DFT results

formula	space group	case	method	remark	ω_max(Γ) [cm-1]	observed
AlAuInAs₃	Cm	-	PET-OMat-S (machine-learned potential)	without LO-TO splitting	317	-
InSc₂N₃	Immm	-	PBE	without LO-TO splitting	531	-
chalcopyrite BeSnAs2	I-42d	+1% uniaxial strain along [110]	PET-OMAD-S+D3(BJ) (machine-learned potential)	without LO-TO splitting	555	-
Au₂AgN	P4/mmm	-0.5% equibiaxial strain in (001)	PBEsol	without LO-TO splitting	531	-
Sn₃SiGe₄	P3m1	-1.5% equibiaxial strain in (112̄0)	GFN1-xTB (tight binding)	without LO-TO splitting	299	-
cubic perovskite SnPbO₃	-	-	MACE-MPA-0 (machine-learned potential)	without LO-TO splitting	624	-
TaSi₂C₃	P3m1	-	PET-OMat-S (machine-learned potential)	without LO-TO splitting	806	-
cubic ZrSrO₃	-	-	PBEsol	without LO-TO splitting	570	-
Hg₅Se₂Te₃	Cm	-	SevenNet-0 (machine-learned potential)	without LO-TO splitting	148	-
zinc-blende GaSb	-	(001)-plane biaxial strain: +2%, cell clamped out of plane	PET-MAD-S 1.6+D3(BJ) (machine-learned potential)	without LO-TO splitting	215	GaSb (F-43m): highest zone-centre phonon = 226 cm⁻¹ (by Raman scattering, on a bulk sample)
Bi₂AlGa	P4̄m2	-	r2SCAN	without LO-TO splitting	292	-
β-PtO₂	Pnnm	-1.2% equibiaxial strain in (001)	PET-OMat-S (machine-learned potential)	without LO-TO splitting	678	unstrained PtO2 (α, P-3m1): highest zone-centre phonon = 560 cm⁻¹ (Eg, highest of Raman-active modes only, Raman scattering)
TiSi	Cmmm	-	PBEsol	without LO-TO splitting	365	-
CoCl₂	-	2D sheet, -0.75% uniaxial strain along the shortest lattice vector	PW91	without LO-TO splitting	254	-
GaAuPAs	R3m	-	PET-MAD-S 1.6 (machine-learned potential)	without LO-TO splitting	341	-
In4P3As	Amm2	-	r2SCAN	without LO-TO splitting	322	-
Hg₂ZnSTe₂	P3m1	-	PBEsol	without LO-TO splitting	292	-
Al₃ScN₄	Pm3̄m	-	PBEsol	without LO-TO splitting	705	-
CuAu-ordered CuInS2	P-4m2	+1% uniaxial strain along [100]	PBE	without LO-TO splitting	287	unstrained CuInS2 (I-42d): highest zone-centre phonon = 328 cm⁻¹ (infrared spectroscopy)
ScLiF₄	R3̄m	-	SevenNet-0 (machine-learned potential)	without LO-TO splitting	470	-
CuPt-ordered InGaAs2	R3m	+2.4% biaxial strain in the (0001) plane, other dimensions held	PET-OMat-S (machine-learned potential)	without LO-TO splitting	222	-
AlY₃P₄	Pm3̄m	-	PET-MAD-S 1.6 (machine-learned potential)	without LO-TO splitting	295	-
Zn₂SeTe	P3m1	-	Stillinger-Weber (force field)	without LO-TO splitting	314	-
Zn₄S₃Te	P3m1	-	PET-MAD-S 1.6 (machine-learned potential)	without LO-TO splitting	331	-
SnPbCs₂I₆	P4/mmm	-	PET-OMat-S (machine-learned potential)	without LO-TO splitting	110	-
B2 CuPd	Pm-3m	-1% biaxial strain in the (001) plane	MEAM (force field)	without LO-TO splitting	180	-
TlCr₃B₄	Pmmm	-	PET-OMat-S (machine-learned potential)	without LO-TO splitting	895	-
AgK₅Te₃	P6̄2m	-	PET-OMat-S (machine-learned potential)	without LO-TO splitting	135	-
Al2AsSb	R3m	+1.5% shear strain between [1-100] and [0001]	PBE+D3(BJ)	without LO-TO splitting	362	-
CaAgZn2	Fm-3m	-	MACE-MPA-0 (machine-learned potential)	without LO-TO splitting	202	-
In₄As₃P	P4̄3m	+2.4% equibiaxial strain in (001)	r2SCAN	doubtful: differences from other cells or methods may come from unequal k-meshes, smearings or other settings; without LO-TO splitting	289	-
RbYOS	Pmm2	-	MACE-MPA-0 (machine-learned potential)	without LO-TO splitting	399	-